Compound, Space group, Case, Method, Remark, Result, expt.
Ba2Pt, "R-3m, No. 166", -, LDA (VWN), -, theoretical E_gap 0.00 eV, -
CuAlTe2, "I-42d, No. 122", -, r²SCAN-L, -, theoretical E_gap 1.47 eV, band gap 2.06 eV
CsRb2Na3Bi2, R-3m, -, MACE-MPA-0 (machine-learned potential), -, G_VRH 5.22 GPa; Young's modulus (Voigt–Reuss–Hill average) 13.68 GPa; second-order elastic constant C11 17.99 GPa; second-order elastic constant C12 6.39 GPa; second-order elastic constant C13 9.04 GPa; second-order elastic constant C33 26.30 GPa, -
AgAlGeSeS3, "P1, No. 1", -, DFT-r2SCAN, -, CBM effective mass 0.29 m₀, -
Co4HfTiSi4, "Cmmm, No. 65", -, DFT-r2SCAN, -, electronic DOS in a window of about ±0.2 eV centered on the Fermi energy 0.460 states/eV per atom, -
Mg4Au3Ga, "P4/mmm, No. 123", -, DFT-HSE06, -, theoretical E_gap 0.00 eV, -
ScGe2TaO8, "I-4m2, No. 119", -, DFT-PBEsol, -, hole effective mass (harmonic mean over directions) 2.620 m₀; G_VRH 88.52 GPa; Young's modulus (Voigt–Reuss–Hill average) 233.2 GPa; second-order elastic constant C11 362.2 GPa; second-order elastic constant C12 90.17 GPa, -
Zr2TiSSe5, Cm, at 1 GPa, rVV10, without LO-TO splitting, highest optical phonon frequency at Γ 301 cm-1, -
chalcopyrite CdGeP2, "I-42d, No. 122", -, HSEsol, -, theoretical E_gap 1.77 eV, band gap 1.72 eV
MoCuAl2, "P4/mmm, No. 123", -, DFT-HSE06, -, net spin moment 0.18 μ_B/atom, -
Mn2Sn, I4/mmm, -, DFT-r2SCAN, -, net spin moment 2.41 μ_B/atom, Mn2Sn (P63/mmc): saturation moment per atom 0.9 μB
GeSiC, "Imm2, No. 44", -, DFT-r2SCAN, -, lattice parameter along the a axis 3.393 Å; cell parameter along the b axis 3.426 Å; c-axis lattice parameter 14.69 Å; density 4.385 g/cm3; mean NN distance 2.048 Å, -
W2ZnS4, "Fd-3m, No. 227", -, DFT-PBEsol, without LO-TO splitting, highest optical phonon frequency at Γ 443 cm-1, -
Nb10CoRh, "C2/m, No. 12", -3% biaxial strain in the (100) plane, DFT-HSE06, -, electronic DOS in a window of about ±0.4 eV centered on the Fermi energy 0.677 states/eV per atom; strain energy per atom 25.72 meV atom⁻¹; average in-plane stress (tensile positive) -7.330 GPa, -
Zn2AuCu, P4/mmm, -, r²SCAN+D3(BJ), -, electronic DOS in a window of about ±0.2 eV centered on the Fermi energy 0.230 states/eV per atom; average electron speed at the Fermi level 12.82 10⁵ m/s, -
Sr2AuO2Cl, "R-3m, No. 166", -, DFT-PBEsol, -, "lowest Γ-point phonon frequency excluding acoustic modes (imaginary reported as negative) 53.75 cm-1; orientation-averaged phonon thermal conductivity at 300 K 3.045 W/mK; κ_L (⊥ c, 300 K) 3.413 W/mK; lattice thermal conductivity parallel to c (300 K) 2.309 W/mK; Tr(κ_L)/3 at 300 K with zero isotopic mass variance 3.069 W/mK", -
BaAg2O2, I41/amd, -, PBEsol+U, -, volume per atom 18.0 Å³/atom, -
Pb6S2TeSe3, "Amm2, No. 38", -, DFT-PBEsol, -, highest phonon frequency at q = 0 for the cell used in the calculation 181.6 cm-1, -
LuGaTe3, "Cmc21, No. 36", -, rVV10, doubtful: the gap is so narrow that the bands may be inverted, CBM effective mass 0.35 m₀, -
BeZn3Te4, "P-43m, No. 215", +3% biaxial strain in the (001) plane, TM, -, volume per atom 26.9 Å³/atom, -
Sc2PBi, P63/mmc, -, PET-OMAD-S (machine-learned potential), without LO-TO splitting, highest optical phonon frequency at Γ 333 cm-1, -
RbHgBiBrCl5, "P1, No. 1", -, DFT-PBEsol, -, G_VRH 4.06 GPa; Young's modulus (Voigt–Reuss–Hill average) 10.87 GPa; highest phonon frequency at q = 0 for the cell used in the calculation 239.4 cm-1; mixing enthalpy with respect to P312 RbHgBiBr6 and P312 RbHgBiCl6 -1.171 meV atom⁻¹; Poisson's ratio (Voigt–Reuss–Hill average) 0.340; polycrystalline longitudinal elastic wave velocity v_l 2.031 km/s, -
ordered Sn0.25Ge0.75O2, "R-3, No. 148", -, PET-OMat-S (machine-learned potential), -, highest phonon frequency at q = 0 for the cell used in the calculation 685.7 cm-1, -
NaGeAs, "R3m, No. 160", -, SevenNet-l3i5+D3(BJ) (machine-learned potential), without LO-TO splitting, highest optical phonon frequency at Γ 214 cm-1, -